Calculated properties

PBE0 run on cobalt metatitanate (R-3, No. 148) finished: spin moment of Co = 2.60 μB [observed: ordered moment 3.08 μB (for Co, at 1.5 K, by neutron diffraction, on a powder)]
r2SCAN+D3 run on TbB2 (P6/mmm) finished: lattice constant a = 3.288 Å, lattice constant c = 3.889 Å [observed: a = 3.29, c = 3.878 Å (AlB2 type)]
HSEsol run on BaSm2ZnO5 (Pnma, No. 62) finished: formation energy = -3.01 eV per atom
HSE06+D3 run on Ba2BiInSe5 (Cmc21) finished: calculated least direct gap = 2.15 eV
revTPSS run on spinel cobalt(II) chromite (Fd-3m, No. 227) finished: formation energy = -1.72 eV per atom [observed: formation enthalpy -1430 kJ/mol (298 K, thermochemical tables)]
r2SCAN+D4 run on wurtzite BeO (P63mc) finished: bulk modulus = 228 GPa [observed: bulk modulus 220 GPa]
B3LYP run on Er-211 (Pnma, No. 62) finished: volume = 13.8 Å³ per atom [observed: volume 13.53 Å³/atom (diffraction)]
PBE0 run on orthorhombic Ruddlesden–Popper La-4310 (Cmce, No. 64) finished: spin moment of Ni = 1.46 μB
PBE0 run on chiolite Na5Al3F14 finished: formation energy = -3.40 eV per atom [observed: formation enthalpy -7580 kJ/mol (298 K, thermochemical tables)]
PET-OMATPES (a learned potential that was trained on r2SCAN), at its own relaxed structure and not DFT's run on Sc5Si3 (P63/mcm, No. 193) finished: volume = 19.7 Å³ per atom
optB88-vdW run on wurtz-stannite AgCd2GaS4 finished: volume = 23.9 Å³ per atom [observed: volume 23.30 Å³/atom (293 K, diffraction)]
DFT-LDA run on calcite-type magnesium carbonate finished: static dielectric constant = 6.6 [observed: static permittivity 8.1 (298 K)]
r²SCAN run on GdNi (Cmcm) finished: lattice constant a = 3.781 Å, lattice constant b = 10.384 Å, lattice constant c = 4.153 Å [observed: a = 3.764, b = 10.329, c = 4.242 Å (diffraction, on the paper's own axes)]
HSE run on tungsten(VI) oxytetrachloride (I4, No. 79) finished: highest phonon at Γ with LO-TO splitting = 966 cm⁻¹
PBE+D3 run on Eu3Sb4S9 (Pnma, No. 62) finished: calculated band gap = 0.00 eV
GGA-PBEsol run on ferrous iodide (P-3m1, No. 164) finished: volume = 29.4 Å³ per atom
LAK run on CdSb-type zinc monoarsenide finished: formation energy = -0.20 eV per atom
DFT-LDA run on aragonite calcium carbonate finished: static dielectric constant = 9.1 [observed: static permittivity 8.67 (aragonite, at 1 MHz)]
PET-OMATPES (a learned potential that was trained on r2SCAN), at its own relaxed structure and not DFT's run on zinc tungsten oxide (P2/c, No. 13) finished: volume = 11.0 Å³ per atom [observed: volume 11.07 Å³/atom (293 K, diffraction)]
BEEF-vdW run on andradite (Ca3Fe2Si3O12) finished: calculated band gap = 1.07 eV
vdW-DF2 run on AlB2-type yttrium disilicide finished: formation energy = -0.25 eV per atom
revTPSS run on A15 Nb3Ge (Pm-3n) finished: volume = 16.7 Å³ per atom [observed: volume 17.25 Å³/atom (diffraction)]
optB88-vdW run on europium (Im-3m, No. 229) finished: longitudinal speed of sound = 2.13 km/s, transverse speed of sound = 1.19 km/s, Debye temperature = 108 K [observed: Eu (bcc, Im-3m): Debye temperature 127 K]
GGA-PBEsol run on LiGaO2 (Pna21) finished: volume = 10.8 Å³ per atom [observed: volume 10.75 Å³/atom (diffraction)]